Q: What does LDA give for Pd2WTi3 in Cmmm, no. 65 (at p = 1.5 GPa)?
A: The volume is 15 Å³ per atom.

Q: What does r2SCAN+rVV10 give for Sn3Ni2 in P-3m1, no. 164?
A: The volume is 19 Å³ per atom.

Q: What does r2SCAN+rVV10 give for Rh4NbSc in F-43m, no. 216?
A: The volume is 16 Å³ per atom.

Q: What does HSE06 give for Heusler SnRh2Mn in Fm-3m, no. 225?
A: The formation energy is -0.8 eV per atom.

Q: What does DSH give for CdZnSe2 in Cm?
A: The computed band gap is 2.3 eV.
As measured, CdZnSe2 (alloy, F-43m) has a band gap of 2.1 eV (experimental value quoted from Adachi's 2009 compilation).

Q: What does r²SCAN give for TlCs3F4 in R3m, no. 160?
A: The volume is 26 Å³ per atom.

Q: What does PET-OMAD-S+D3(BJ) (machine-learned potential) give for β-HgS (+3% isotropic strain within the (001) plane) (remark: without LO-TO splitting)?
A: The highest zone-center phonon frequency is 188 cm⁻¹.
Experiment gives HgS (F-43m) a highest zone-centre phonon of 177 cm⁻¹ (film, optical spectra).

Q: What does r2SCAN+D3(BJ) give for BiAsO4 in Pbcn?
A: The static dielectric constant is 52.